ZrWC2 in P-6m2 by SevenNet-0 (machine-learned potential) (remark: without LO-TO splitting) -> ω_max(Γ) 616 cm⁻¹
wurtzite GaN in No. 186, +3% (11-20) biaxial strain by LDA (remark: without LO-TO splitting) -> ω_max(Γ) 650 cm⁻¹; vs experimental value: unstrained GaN (P63mc): highest zone-centre phonon = 692 cm⁻¹ (300 K, inelastic x-ray scattering)